Simulation summary

formula & space group & system & method & remark & calculated direct band gap [eV] & measured \\
\hline
silicon carbide & P3m1 & -1% uniaxial strain along [1-100] & PBEsol & - & 2.046 & unstrained SiC (cubic, F-43m): smallest direct gap = 6.0 eV (300 K) \\
Al4P3As & P-4m2 & on the lattice of Ga4P3As & HSE06@PBE & - & 2.167 & - \\
hexagonal cadmium sulfide & - & +0.5% biaxial strain in the (0001) plane & MS2 & - & 1.522 & unstrained CdS (greenockite, P63mc): band gap = 2.4 eV \\
Ga2AlAs3 & I-4m2 & - & HSE06@PBE & - & 1.629 & - \\
rock salt calcium selenide & - & - & HSE06@PBE & - & 4.122 & smallest direct gap = 4.9 eV (NaCl type, single crystal, 2 K, direct gap at X point) \\
zinc blende gallium arsenide & - & -1.5% biaxial strain in the (001) plane & GW (G₀W₀@PBE) & - & 1.424 & unstrained GaAs (F-43m): band gap = 1.43 eV (bulk) \\
ordered Mg0.5Cd0.5S & P3m1 & -1.5% uniaxial strain along [0001] & PBEsol & - & 1.936 & - \\
c-boron nitride & - & +3% biaxial strain in the (110) plane & GW (G₀W₀@PBE) & - & 10.08 & BN (hexagonal (h-BN), P63/mmc): smallest direct gap = 6.4 eV (film, 300 K, photocurrent spectroscopy) \\
BeZnS2 & P-4m2 & -3.6% uniaxial strain along [001], other dimensions held & HSE06 & - & 4.030 & - \\
ordered Sc0.5In0.5N & R3m & +1.6% biaxial strain in the (0001) plane & PBEsol & - & 1.319 & - \\
rock salt strontium selenide & Fm-3m & - & GW (G₀W₀@PBE) & - & 4.104 & smallest direct gap = 4.47 eV (NaCl type, single crystal, 2 K, direct gap at X point) \\
cubic gallium antimonide & - & - & PW91 & doubtful: the gap is so narrow that the bands may be crossed or inverted & 0.073 & band gap = 0.75 eV (zincblende, 300 K, direct) \\
YAlN2 & P3m1 & +3% biaxial strain in the (0001) plane, other dimensions held & GW (G₀W₀@PBE) & - & 2.843 & - \\
Zr2N2S & P-3m1 & +2% biaxial strain in the (0001) plane, other dimensions held & HSE06 & - & 2.552 & - \\
indium(I) bromide & Cmcm & - & HSE06@PBE & - & 1.498 & smallest direct gap = 2.33 eV (2 K, polarised reflection) \\
MgIn2GeN4 & I-4 & - & HSE06@PBE & - & 1.925 & - \\
zinc-blende CdSe & F-43m & +0.8% biaxial strain in the (111) plane & PBEsol & - & 0.416 & unstrained CdSe (zincblende, F-43m): band gap = 1.7 eV (300 K) \\
Al3P2As & P3m1 & - & PBE & - & 2.359 & - \\
beta-cristobalite silica & I-42d & -3% biaxial strain in the (110) plane & r²SCAN & - & 6.748 & unstrained SiO2 (P42/mnm): optical gap = 8.75 eV (single crystal, 290 K, optical absorption threshold) \\
zinc blende beryllium sulfide & F-43m & - & LDA & - & 5.535 & - \\
inverse perovskite lithium barium fluoride & - & at 6 GPa & PBEsol & - & 6.688 & LiBaF3 (Pm-3m) at ambient pressure: band gap = 9.8 eV \\
NaTaN2 & R-3m & - & r²SCAN & - & 2.190 & - \\
cubic cadmium telluride & F-43m & - & r2SCAN+D3(BJ) & - & 1.210 & band gap = 1.45 eV (cubic) \\
yttrium tantalate & I41/amd & - & PBEsol & - & 4.364 & YTaO4 (C2/c): band gap = 5.0 eV (transmittance) \\
cubic zinc telluride & - & at 2 GPa & HSE06@PBE & - & 2.407 & ZnTe (zincblende, F-43m) at ambient pressure: band gap = 2.28 eV (300 K) \\
LiZnP & F-43m & -0.75% uniaxial strain along [111] & GW (G₀W₀@PBE) & - & 2.400 & - \\
zinc blende indium phosphide & - & at 8 GPa & GW (G₀W₀@PBE) & - & 1.810 & InP (F-43m) at ambient pressure: band gap = 1.3 eV (300 K) \\
GaAlSb2 & P3m1 & - & GLLB-SC & - & 0.483 & - \\
3R-silver indium oxide & - & +4.5% biaxial strain in the (0001) plane & PBE & doubtful: the gap is so narrow that the bands may be crossed or inverted & 0.838 & unstrained AgInO2 (3-layer polytype, R-3m): smallest direct gap = 3.0 eV (powder, diffuse reflectance) \\
CuAu-ordered Ga0.5Al0.5N & P-4m2 & +1% biaxial strain in the (001) plane, other dimensions held & HSE06@PBE & - & 4.005 & - \\
TiRuAl2 & F-43m & - & LDA & - & 0.453 & - \\
CuAu-ordered GaP0.5As0.5 & P-4m2 & - & HSE06 & - & 2.007 & GaP0.5As0.5 (alloy, F-43m): smallest direct gap = 2.04 eV (polycrystal, 1e+17 carriers per cm³, 300 K, electroreflectance) \\